Calculated properties

| crystal | symmetry | case | functional | remark | highest zone-center phonon frequency [cm⁻¹] | observed |
|---|---|---|---|---|---|---|
| PtCo3GeSi3 | R3, No. 146 | fixed Co3NiGeSi3 cell | DFT (r2SCAN) | without LO-TO splitting | 439 | - |
| α-quartz germanium(IV) oxide | - | [1-100] axis strained uniaxially by -0.8% | DFT (r2SCAN) | without LO-TO splitting | 944 | unstrained GeO2 (P3121): highest zone-centre phonon 960 cm⁻¹ (Raman) |
| MoCoF6 | R-3, No. 148 | - | PET-OMat-S (machine-learned potential) | not the ground state; without LO-TO splitting | 630 | - |
| PdRhTi4 | P4/mmm, No. 123 | - | DFT (PBEsol) | without LO-TO splitting | 324 | - |